DFT results

We ran r2SCAN+rVV10 on molybdenum ditelluride (MoTe2) (space group #187) and found that its avg. Bader vol. (Mo) is 16.1 Å^3 and its avg. Bader vol. (Te) is 31.8 Å^3.
When Ir2Fe (space group #12) is calculated with DFT (r2SCAN), the enthalpy of formation is -0.08 eV atom⁻¹.
We ran DFT (r2SCAN) on InRh6Mg5 (space group #71) and found that its avg. Bader vol. (Mg) is 5.2 Å^3, its avg. Bader vol. (Rh) is 23.2 Å^3 and its avg. Bader vol. (In) is 15.4 Å^3.
We ran DFT (r2SCAN) on K4CaPu3O12 (space group Im-3m) and found that its VB effective density of states at 300 K is 3.4e+19 per cm³, its spacing between the uppermost valence band and the next one of like spin is 0.26 eV and its E_VBM − E_VBM(opposite spin) is 1.37 eV.
We ran DFT (r2SCAN) on RuNiNb6 (space group #200) (remark: metallic, and in good metals electrons carry most of the heat) and found that its B/G is 2.47, its longitudinal elastic wave velocity (vl) is 5.94 km/s, its shear sound velocity is 3.04 km/s, its average speed of sound is 3.41 km/s, its Debye characteristic temperature is 397 K and its minimum lattice thermal conductivity κ_min is 1.0 W/(m K).
When PtPd6Si (space group #148) is calculated with DFT (r2SCAN), the Pd 4d PDOS at EF (states/eV/Pd atom) is 0.39, the Pt 5d PDOS at EF (states/eV/Pt atom) is 1.10 and the Si 3p PDOS at EF (states/eV/Si atom) is 0.14.
We ran hybrid DFT (HSE06) on Mn2MgCsCl8 (space group #147) and found that its calculated single-spin-channel band gap is 6.00 eV.
We ran r2SCAN+U on olivine manganese(III) phosphate and found that its hole effective mass along b is 0.60 mₑ, its a-axis hole effective mass is 3.8 mₑ and its hole eff. mass (c direction) is 16 mₑ.
When Ga2Ni3Mg (space group #194) is calculated with DFT (r2SCAN), the interband contribution to ε2 at 0.5 eV is 44, the interband contribution to ε2 at 0.75 eV is 34, the interband contribution to ε2 at 1 eV is 23, the interband contribution to ε2 at 1.25 eV is 24, the interband contribution to ε2 at 1.5 eV is 25 and the interband contribution to ε2 at 2 eV is 13.
We ran DFT (r2SCAN) on GaRh6Nb5 (space group #71) and found that its interband contribution to ε2 at 0.5 eV is 67, its interband contribution to ε2 at 0.75 eV is 63, its interband contribution to ε2 at 1 eV is 60, its interband contribution to ε2 at 1.25 eV is 54, its interband contribution to ε2 at 1.5 eV is 44 and its interband contribution to ε2 at 2 eV is 29.
When La2Pt6SiSb (space group Pmmn) is calculated with DFT (r2SCAN), the La 5d PDOS at EF (states/eV/La atom) is 0.40, the La 4f PDOS at EF (states/eV/La atom) is 0.044, the Pt 5d PDOS at EF (states/eV/Pt atom) is 0.22, the Si 3p PDOS at EF (states/eV/Si atom) is 0.21, the Sb 5s PDOS at EF (states/eV/Sb atom) is 0.037 and the Sb 5p PDOS at EF (states/eV/Sb atom) is 0.29.
When Sr3Si2 (space group #127) is calculated with DFT (r2SCAN), the enthalpy of formation is -0.41 eV atom⁻¹.
When Pa2Ba3As2O5 (space group #139) is calculated with DFT (r2SCAN), the effective mass of electrons is 17.00 mₑ.
Experimentally, InRb6P3S14 (C2/c) has a volume of 28.03 Å³/atom (293 K, diffraction). When InRb6P3S14 (space group #15) is calculated with r2SCAN+rVV10, the volume is 27.6 Å3/atom.
When manganese germanium nitride (MnGeN2) (space group #33) is calculated with DFT (r2SCAN), the bulk modulus B0 is 167 GPa.
When α-hafnium is calculated with DFT (r2SCAN), the Vzz(Hf) is 8.98 ×10²¹ V/m², the quadrupole asymmetry parameter for hafnium is 0.00, the unsigned quadrupole coupling constant (QCC) of Hf is 732 MHz and the highest Hf NQR frequency is 157 MHz.
When MgS2O7 (space group P-1) is calculated with DFT (r2SCAN), the B/G is 1.73, the longitudinal elastic wave velocity (vl) is 5.18 km/s, the shear sound velocity is 2.96 km/s, the average speed of sound is 3.29 km/s, the Debye characteristic temperature is 412 K and the minimum lattice thermal conductivity κ_min is 1.1 W/(m K).
We ran DFT (r2SCAN) on Co3Pu4Ce (space group #127) and found that its g(EF) is 1.11 per eV per atom.
When C14H14MnN4O4 (space group #45) is calculated with hybrid DFT (HSE06), the calculated band gap is 3.57 eV.
When ScHf2NbCo8 (space group R3m) is calculated with DFT (r2SCAN), the average Bader charge of Sc is 1.49 e, the average Bader charge of Hf is 1.44 e, the average Bader charge of Nb is 0.89 e and the average Bader charge of Co is -0.66 e.
When GaZnCuNb (space group #47) is calculated with DFT (r2SCAN), the enthalpy of formation is -0.23 eV atom⁻¹.
When MoW2V (space group #71) is calculated with DFT (r2SCAN), the enthalpy of formation is -0.10 eV atom⁻¹.
When beta-RbMnCl3·2H2O is calculated with r2SCAN+U, the unsigned quadrupole coupling constant (QCC) of Mn is 16.2 MHz and the highest Mn NQR frequency is 4.83 MHz.
When Pd2BaAs2 (space group #129) is calculated with DFT (r2SCAN), the width of the hyperbolic frequency range is 0.00 eV and the interband ε2 averaged over 800–2500 nm is 29.